Calculated properties

Within r2SCAN+D4, SiSe2 [Fdd2] is found to have a V/N of 28 Å³ per atom. In the lab, SiSe2 (Ibam) shows a volume of 28.28 Å³/atom (diffraction). Within r²SCAN, Nb6AlPb [P4/nmm] is found to have a V/N of 19 Å³ per atom. Ni11CuSn2Te4 [P4mm] was studied in r²SCAN, where its V/N equals 15 Å³ per atom. Within r²SCAN, Co2V2O7 [P21/c] is found to have a V/N of 11 Å³ per atom. Experimentally, it has a volume of 11.71 Å³/atom (diffraction). Within r²SCAN, Zr4PbC3 [P63/mmc] is found to have a V/N of 16 Å³ per atom. Within r2SCAN+rVV10, Rb2CO3 [P21/c] is found to have a V/N of 17 Å³ per atom. In experiments on it, the volume is 17.98 Å³/atom (diffraction). Zr3Ni6Be2 [Im-3m] was studied in r²SCAN, where its V/N equals 13 Å³ per atom. Within r²SCAN, Si2BP [I-42d] is found to have a V/N of 15 Å³ per atom.